Simulation summary

CaAl₂As₂ (space group R3̄m, #166); TASK; theoretical energy difference ΔE_g between the smallest direct and fundamental band gaps in TASK 1.36 eV
Zr₂TcIn (space group P4/mmm, #123); r2SCAN; bulk modulus 131 GPa
4H-zinc sulphide; HSE06; HSE06 maximum zone-center phonon frequency without the non-analytical term correction 340 cm^-1; HSE06 Raman efficiency of the most intense line between 150 and 450 cm⁻¹ 6.8 10⁻⁹ per cm and steradian; HSE06 Raman efficiency summed over all non-longitudinal modes between 150 and 450 cm⁻¹ 14.8 10⁻⁹ per cm and steradian; integrated intensity of the strongest Raman peak between 150 and 450 cm⁻¹ relative to the whole spectrum (HSE06) 37 %; HSE06 frequency of the most intense Raman mode in the 150–450 cm⁻¹ range 274 cm^-1 [lab value: ZnS (F-43m): highest zone-centre phonon = 278 cm⁻¹ (at 16 K, by Raman scattering)]
NiAs-type TiSb (space group P63/mmc), (11-24) surface; r2SCAN+rVV10; E_vac − E_F 4.19 eV